First-principles data

As measured, SnSe2 (P-3m1) has a volume of 25.74 Å³/atom (diffraction). Calculations on tin diselenide (space group I-42d, no. 122) with r2SCAN+rVV10 yield a cell volume per atom of 30.7 Å^3/atom.
Calculations on scandium hafnium platinum germanide (ScHf6Pt7Ge7) (space group R3, no. 146) with r2SCAN yield a cell volume per atom of 19.3 Å^3/atom.
With r2SCAN, we obtain for lithium titanium nitride (Li2Ti4N5) (space group C2/m, no. 12) a cell volume per atom of 10.3 Å^3/atom.
Calculations on Cs2Bi2Ta2WO12 (space group C2/m, no. 12) with r2SCAN+rVV10 yield a cell volume per atom of 16.8 Å^3/atom.
With HSE06+D3, we obtain for SrCaSeS (space group R3m, no. 160) a cell volume per atom of 25.5 Å^3/atom.
Calculations on Ca2SnTe3 (space group I4/mmm) with r2SCAN yield a cell volume per atom of 32.6 Å^3/atom.
With r2SCAN, we obtain for CaPtSiO5 (space group C2/c, no. 15) a cell volume per atom of 11.7 Å^3/atom.
Calculations on Ta3C2S2 (space group P-3m1) with r2SCAN yield a cell volume per atom of 14.7 Å^3/atom.
With r2SCAN, we obtain for BaMg2GaAlN4 (space group P2/m, no. 10) a cell volume per atom of 13.1 Å^3/atom.
With r2SCAN, we obtain for indium hafnium sulfide (InHf2S4) (space group R-3m, no. 166) a cell volume per atom of 25.1 Å^3/atom.
Measurements on Ba2InAlO5 (P63/mmc) find a volume of 15.78 Å³/atom (diffraction). With HSE06, we obtain for Ba2InAlO5 (space group P4/ncc) a cell volume per atom of 17.2 Å^3/atom.
Calculations on Ni8Cu3In4Sn4 intermetallic (space group Amm2, no. 38) with r2SCAN yield a cell volume per atom of 15.7 Å^3/atom.
In the lab, CuInMo2O8 (C2/c) shows a volume of 11.46 Å³/atom (diffraction). Calculations on copper indium molybdenum oxide (CuInMo2O8) (space group C2/m, no. 12) with r2SCAN yield a cell volume per atom of 15.9 Å^3/atom.
With r2SCAN+rVV10, we obtain for Cs5Cd4As2Te2I3 (space group P4/mmm) a cell volume per atom of 37.5 Å^3/atom.
Calculations on cadmium beryllium telluride (CdBeTe2) (space group I-42d, no. 122) with r2SCAN yield a cell volume per atom of 28.2 Å^3/atom.
With r2SCAN, we obtain for TmZrGa4 intermetallic (space group Imm2, no. 44) a cell volume per atom of 18.3 Å^3/atom.
Calculations on zinc beryllium oxide (Zn3BeO4) (space group I-42m, no. 121) with r2SCAN yield a cell volume per atom of 10.3 Å^3/atom.
Calculations on manganese tin oxide (Mn2SnO6) (space group P-31m, no. 162) with r2SCAN yield a cell volume per atom of 10.0 Å^3/atom.
Calculations on Tl2Ba3Mo3Re2O20 (space group I4_1/a, no. 88) with r2SCAN yield a cell volume per atom of 17.3 Å^3/atom.
Calculations on Hg10Zn6MoO15(BO3) (space group P1, no. 1) with r2SCAN yield a cell volume per atom of 16.4 Å^3/atom.
Calculations on KNaNi2Rh2AlSi3 (space group P4/nmm, no. 129) with r2SCAN+rVV10 yield a cell volume per atom of 18.2 Å^3/atom.
With r2SCAN, we obtain for iron nickel antimonide (FeNiSb6) (space group C2/m, no. 12) a cell volume per atom of 23.5 Å^3/atom.
With r2SCAN+rVV10, we obtain for yttrium indium selenide (YIn3Se6) (space group R3, no. 146) a cell volume per atom of 26.4 Å^3/atom.
With r2SCAN, we obtain for AgPtO2 (space group Pmmm) a cell volume per atom of 14.1 Å^3/atom.
With r2SCAN, we obtain for Ni8Ru intermetallic (space group I4/mmm, no. 139) a cell volume per atom of 11.0 Å^3/atom.
With r2SCAN, we obtain for Ta2OsIr4Pd (space group P4/mmm) a cell volume per atom of 14.9 Å^3/atom.
With r2SCAN, we obtain for Pb3Bi24ThTe24S4 (space group R3m, no. 160) a cell volume per atom of 35.0 Å^3/atom.
Calculations on BaSrSb (space group I4/mmm) with r2SCAN+rVV10 yield a cell volume per atom of 40.3 Å^3/atom.
Calculations on magnesium cobalt zinc silicide (MgCo10Zn4Si5) (space group P4/m, no. 83) with r2SCAN yield a cell volume per atom of 11.1 Å^3/atom.
With r2SCAN, we obtain for NaHf5Ta3Sb4S24 (space group P312, no. 149) a cell volume per atom of 25.1 Å^3/atom.
Calculations on Li3B3C20 (space group Pm-3n, no. 223) with r2SCAN yield a cell volume per atom of 6.3 Å^3/atom.
Calculations on SrLa2Cu2ZnTe3Se3 (space group Cm) with r2SCAN+rVV10 yield a cell volume per atom of 28.7 Å^3/atom.